Calculated properties

| Formula | Symmetry | System | expt. | Method | Remark | Result |
|---|---|---|---|---|---|---|
| NbC | P63/mmc | at 10 GPa | NbC (Fm-3m) at ambient pressure: volume = 11.16 Å³/atom (diffraction) | PET-OMat-S (machine-learned potential) | - | volume 13 Å³/atom |
| PtNiAgCu$_5$ | Pmm2 | - | - | SevenNet-0 (machine-learned potential) | without LO-TO splitting | highest zone-center phonon 235 cm-1 |
| SnSSe | P6$_3$mc | +1.6% biaxial strain in the (0001) plane, other dimensions held | - | PBE+D3(BJ) | - | lowest optical phonon at the zone centre (negative if imaginary) 24.65 cm⁻¹ |
| GeSi$_5$N$_8$ | Pm | - | - | SevenNet-0 (machine-learned potential) | - | volume 11 Å³/atom |
| Pb$_2$ZnF$_6$ | I4/mmm | at 5 GPa | - | rVV10 | - | lattice constant a 3.979 Å; lattice constant c 15.23 Å; density 8.179 g/cm³; mean distance to the nearest neighbour 2.209 Å; shortest distance from Zn to its first shell of neighbours 1.989 Å; longest distance from Zn to its first shell of neighbours 1.995 Å |
| TiNi$_2$Al | Fm-3m | - | TiNi2Al (phase not stated): Young's modulus = 262.3 GPa (reaction phase in brazed joint, nanoindentation) | PBEsol | - | density of states within about 0.2 eV of the Fermi level 0.852 states/eV per atom; mean Fermi velocity 3.073 10⁵ m/s; shear modulus (Hill average) 71.78 GPa; Young's modulus (Hill average) 190.1 GPa; elastic constant C11 234.0 GPa; elastic constant C12 153.0 GPa |
| Pb$_2$GeSe$_3$ | P-3m1 | +1% biaxial strain in the (10-10) plane, other dimensions held | - | PBE | - | energy relative to the unstrained cell 2.044 meV/atom; mean in-plane stress, positive in tension 1.153 GPa |
| WMo | P2$_1$/m | - | - | PBE | - | density of states within about 0.2 eV of the Fermi level 0.515 states/eV per atom; mean Fermi velocity 7.392 10⁵ m/s |